Simulation summary

With PBE+U, we obtain for triclinic CuWO₄ (remark: in its own antiferromagnetic order) a net magnetic moment μ of 0.00 μB/atom. With r2SCAN, we obtain for CeCo3B2 (P6/mmm) a net magnetic moment μ of 0.00 μB/atom. Calculations on CeRhAs (Pnma) with vdW-DF2 (remark: in its own antiferromagnetic order) yield a net magnetic moment μ of 0.00 μB/atom. With rev-vdW-DF2, we obtain for HfAu₂ (I4/mmm, #139) a net magnetic moment μ of 0.00 μB/atom. Calculations on D03 Fe₃Ga with rVV10 yield a net magnetic moment μ of 1.50 μB/atom. Calculations on HoIr (Pm3̄m, #221) with LDA (remark: 4f moments left out) yield a net magnetic moment μ of 0.00 μB/atom. Calculations on hexagonal Ce₂O₃ with optB86b-vdW yield a net magnetic moment μ of 0.40 μB/atom. Calculations on C15 NbCr2 (Fd-3m) with rev-vdW-DF2 yield a net magnetic moment μ of 0.00 μB/atom. Calculations on EuPO4 (P21/c) with RPBE yield a net magnetic moment μ of 1.00 μB/atom. Calculations on pyrochlore Yb₂Ti₂O₇ with PBE0 yield a net magnetic moment μ of 0.18 μB/atom. With B3LYP, we obtain for Magnéli phase V5O9 (P-1) a net magnetic moment μ of 0.50 μB/atom. With PBEsol, we obtain for Heusler Co2FeGe (Fm-3m) a net magnetic moment μ of 1.36 μB/atom. As measured, Co2FeGe (Fm-3m) has a saturation moment per atom of 1.42 μB (polycrystal, saturation magnetisation at 5 K). Calculations on MnPSe₃ (R3̄, #148) with r²SCAN+D4 (remark: in its own antiferromagnetic order) yield a net magnetic moment μ of 0.00 μB/atom. Calculations on gaspéite (NiCO₃) with HSE06 (remark: in its own antiferromagnetic order) yield a net magnetic moment μ of 0.00 μB/atom. With SCAN, we obtain for WAl₄ (Cm, #8) a net magnetic moment μ of 0.03 μB/atom. Calculations on Cs₂AgF₄ (Cmce, #64) with r²SCANh yield a net magnetic moment μ of 0.14 μB/atom. As measured, Cs2AgF4 (Cmce) has a saturation moment per atom of 0.1286 μB (saturation magnetization). With revPBE, we obtain for tetragonal TiBe₁₂ a net magnetic moment μ of 0.00 μB/atom. With r2SCAN, we obtain for spinel Co₃O₄ (remark: in its own antiferromagnetic order) a net magnetic moment μ of 0.00 μB/atom. With revPBE, we obtain for perovskite ErFeO₃ (remark: in its own antiferromagnetic order; 4f moments left out) a net magnetic moment μ of 0.00 μB/atom. Calculations on EuRu₄Sb₁₂ (Im3̄, #204) with HSEsol yield a net magnetic moment μ of 0.41 μB/atom. In the lab, it shows a saturation moment per atom of 0.4294 μB (1.8 K, magnetisation). With OFR2, we obtain for B2 RuGa a net magnetic moment μ of 0.00 μB/atom. Calculations on Y₅Pb₃ (P6₃/mcm, #193) with PBE0 yield a net magnetic moment μ of 0.00 μB/atom. Calculations on Mo2N (I41/amd) with HSEsol yield a net magnetic moment μ of 0.00 μB/atom. Calculations on CuCrO2 (R-3m) with optB88-vdW (remark: in its own antiferromagnetic order) yield a net magnetic moment μ of 0.00 μB/atom. Calculations on ferberite (FeWO₄) with PBE+D3 (remark: D3 may have made this false; in its own antiferromagnetic order) yield a net magnetic moment μ of 0.00 μB/atom. Calculations on MnSiO3 (P21/c) with PBEsol (remark: in its own antiferromagnetic order) yield a net magnetic moment μ of 0.00 μB/atom. Calculations on Li2EuGeS4 (I-42m) with PBEsol yield a net magnetic moment μ of 0.87 μB/atom. Calculations on VCo₃ (P6₃/mmc, #194) with HSE06 yield a net magnetic moment μ of 1.00 μB/atom. Calculations on CaCuP₂O₇ (P2₁/c, #14) with HSEsol (remark: in its own antiferromagnetic order) yield a net magnetic moment μ of 0.00 μB/atom. Calculations on L12 Fe₃Pt (Pm3̄m, #221) with LDA (remark: in its own antiferromagnetic order) yield a net magnetic moment μ of 0.00 μB/atom. As measured, it has a saturation moment per atom of 2.2 μB (Cu3Au (L1_2) type, ordered, extrapolated to 0 K, magnetization). Calculations on zircon-type YbPO₄ with r²SCAN+D4 (remark: in its own antiferromagnetic order) yield a net magnetic moment μ of 0.00 μB/atom. Calculations on B2 ScIr (Pm-3m) with r²SCAN+D4 yield a net magnetic moment μ of 0.00 μB/atom.